DFT results

Al5 H1 Li2 (I-4m2) by DFT (r2SCAN) => volume 14.7 Å^3/atom
Mo7 V1 (Im-3m) by DFT (r2SCAN) => volume 15.4 Å^3/atom
Rh2CuSb (Fm-3m) by r2SCAN+rVV10 => volume 14.5 Å^3/atom
Bi13 O20 (P23), spin polarization neglected by r2SCAN+rVV10 => volume 16.2 Å^3/atom [experimental value: Bi13 O20 (I23): volume = 16.32 Å³/atom (diffraction)]
Be1 C1 Sc1 (P4/nmm) by DFT (r2SCAN) => volume 11.3 Å^3/atom
Cs1 F6 Ta1 (R-3) by r2SCAN+rVV10 => volume 17.1 Å^3/atom
I1 O1 Sb1 (C2/m) by r2SCAN+rVV10 => volume 24.7 Å^3/atom
Cd1 In1 Rh2 (P4/mmm) by DFT (r2SCAN) => volume 16.3 Å^3/atom
Bi1 F6 K3 (Fm-3m) by hybrid DFT (HSE06) => volume 21.5 Å^3/atom
Lu1 Rh2 Y1 (Fm-3m) by DFT (PBE) => volume 19.6 Å^3/atom
Cu1 P1 Ti1 (P4/nmm) by DFT (r2SCAN) => volume 13.1 Å^3/atom
Cr2 Ni1 S2 Se2 (C2/m) by DFT (r2SCAN) => volume 18.3 Å^3/atom
La2Al (I4/mcm) by DFT (r2SCAN) => volume 29.9 Å^3/atom
Hg1 Pb1 Tb1 (P-62m) by DFT (r2SCAN) => volume 26.9 Å^3/atom
Ge2 Rh2 Th1 (I4/mmm) by DFT (r2SCAN) => volume 18.1 Å^3/atom
Cs6 Mo1 O12 W2 (C2/c) by DFT (r2SCAN) => volume 22.2 Å^3/atom
Br1 Cl4 Cs1 (P-1) by DFT (r2SCAN) => volume 33.4 Å^3/atom
N2 Sc1 Ti1 (I41/amd) by DFT (r2SCAN) => volume 10.3 Å^3/atom
Au2 Ba3 F4 (Cmmm) by r2SCAN+rVV10 => volume 22.6 Å^3/atom
PrPt2B2C (I4/mmm) by r2SCAN+rVV10 => volume 13.2 Å^3/atom
As2 K2 S6 Sn1 (P-3) by DFT (r2SCAN) => volume 25.9 Å^3/atom [experimental value: volume = 25.59 Å³/atom (293 K, diffraction)]
Nb2CS2 (R-3m) by r2SCAN+rVV10 => volume 16.0 Å^3/atom [experimental value: volume = 15.76 Å³/atom (diffraction)]
Cl3 Cs1 Lu1 (P63/mmc) by r2SCAN+rVV10 => volume 29.0 Å^3/atom
CaPt5P (P4/mmm) by DFT (r2SCAN) => volume 16.1 Å^3/atom
Ni2 Si1 Sr1 (Pmmn) by r2SCAN+rVV10 => volume 18.1 Å^3/atom
Ba1 In4 Sn1 (P6/mmm) by DFT (r2SCAN) => volume 29.7 Å^3/atom
Ba2 Cu1 H4 In1 (Amm2) by DFT (r2SCAN) => volume 19.0 Å^3/atom
B1 Ge3 Zr5 (C2/m) by DFT (r2SCAN) => volume 18.6 Å^3/atom
Li2 Os1 Si1 (R-3m) by DFT (r2SCAN) => volume 13.9 Å^3/atom
Ag1 As1 Mo1 O6 (Pnma) by DFT (r2SCAN) => volume 13.2 Å^3/atom
Re2 Ta1 Ti1 (Fm-3m) by DFT (r2SCAN) => volume 15.6 Å^3/atom
Be1 Ga2 Re1 (I4/mmm) by DFT (r2SCAN) => volume 13.0 Å^3/atom